DFT results

vdW-DF-cx run on RaPb2Cl6 (space group P321) finished: volume = 28.2 Å³ per atom
r²SCAN run on Er2Ge2O7 (space group C2/m, No. 12) finished: volume = 13.8 Å³ per atom; vs observed: Er2Ge2O7 (P41212): volume = 12.88 Å³/atom (diffraction)
r2SCAN+rVV10 run on BaAlGeH (space group P3m1) finished: volume = 21.2 Å³ per atom; vs observed: volume = 21.32 Å³/atom (300 K, diffraction)
r²SCAN run on rubidium potassium copper hydride RbKCu2H4 (space group P2/c, No. 13) finished: volume = 16.6 Å³ per atom
r²SCAN run on BaPdBi2 (space group Cmcm) finished: volume = 31.1 Å³ per atom
r2SCAN+rVV10 run on rubidium platinum selenide Rb2PtSe2 (space group Immm, No. 71) finished: volume = 33.6 Å³ per atom
r²SCAN run on CsSnAs3O6 (space group R3, No. 146) finished: volume = 24.3 Å³ per atom
r2SCAN+rVV10 run on Ge23Si4 (space group Imma, No. 74) finished: volume = 22.2 Å³ per atom
GGA-PBEsol run on Cu2SbS4 (space group P-3m1, No. 164) finished: volume = 19.3 Å³ per atom
GGA-PBEsol run on barium tantalum oxide BaTaO3 (space group Pm-3m, No. 221) finished: volume = 13.5 Å³ per atom
r²SCAN run on La4Th (space group I4/mmm) finished: volume = 36.0 Å³ per atom
r2SCAN+D4 run on zirconium telluride Zr3Te4 (space group P-3m1, No. 164) finished: volume = 26.8 Å³ per atom
r²SCAN run on MgB2O4 (space group P21) finished: volume = 8.0 Å³ per atom
r2SCAN+rVV10 run on CsTlPo4 (space group P4/mmm, No. 123) finished: volume = 43.3 Å³ per atom
r²SCAN run on calcium lutetium copper silicide Ca3Lu6Cu5Si5 (space group P-6m2, No. 187) finished: volume = 22.8 Å³ per atom
r2SCAN+rVV10 run on K3S3Cl (space group Ama2, No. 40) finished: volume = 29.4 Å³ per atom